Simulation summary

According to hybrid DFT (HSE06), CdZn2STe2 in I-4m2 has a mean atomic volume of 27.6 Å^3/atom.
According to SOGGA, B2 PdCu in Pm-3m has a mean atomic volume of 12.9 Å^3/atom. Experimentally, it has a volume of 13.34 Å³/atom (diffraction).
At the DFT-PBEsol level, BeZn2O3 in Imm2 shows a mean atomic volume of 9.9 Å^3/atom.
At the MS0 level, Ba2Sr3Pd in Immm (ε_biax = -0.8% in the (001) plane) shows a mean atomic volume of 51.4 Å^3/atom.
According to PET-OMAD-S (machine-learned potential), ruthenium monosilicide (RuSi) in Pnma has a mean atomic volume of 13.2 Å^3/atom.
At the MACE-MPA-0 (machine-learned potential) level, Tl3AsO4 in P63 shows a mean atomic volume of 24.5 Å^3/atom.
At the CHGNet 0.3.0 (machine-learned potential) level, ZnHgO2 in C2/c (ε_biax = -3% in the (001) plane) shows a mean atomic volume of 13.7 Å^3/atom.
According to SCAN+rVV10, RbIn2TlSe4 in P-6m2 has a mean atomic volume of 27.5 Å^3/atom.
At the MACE-MPA-0 (machine-learned potential) level, YCo2Ag in P4/mmm shows a mean atomic volume of 16.2 Å^3/atom.
According to rev-vdW-DF2, CsCl-type VRu (ε_biax = +1.5% in the (110) plane) has a mean atomic volume of 13.5 Å^3/atom. As measured, unstrained VRu (Pm-3m) has a volume of 13.50 Å³/atom (diffraction).
At the hybrid DFT (HSE06) level, Ba3Ca3BiSb2H3 in R32 shows a mean atomic volume of 28.9 Å^3/atom.
At the rVV10 level, TiNbSe4 in P2/m shows a mean atomic volume of 22.6 Å^3/atom.
At the hybrid DFT (HSE06) level, Ca2H2BrI in P4mm shows a mean atomic volume of 23.5 Å^3/atom.
According to HSE12, BeZn2CdSeTe3 in Pm (at a pressure of 8 GPa) has a mean atomic volume of 24.0 Å^3/atom.
At the hybrid DFT (HSE06) level, chalcopyrite magnesium silicon arsenide shows a mean atomic volume of 23.3 Å^3/atom.
According to MACE-MPA-0+D3(BJ) (machine-learned potential), BaCaZnBi2 in Cmc21 has a mean atomic volume of 32.0 Å^3/atom.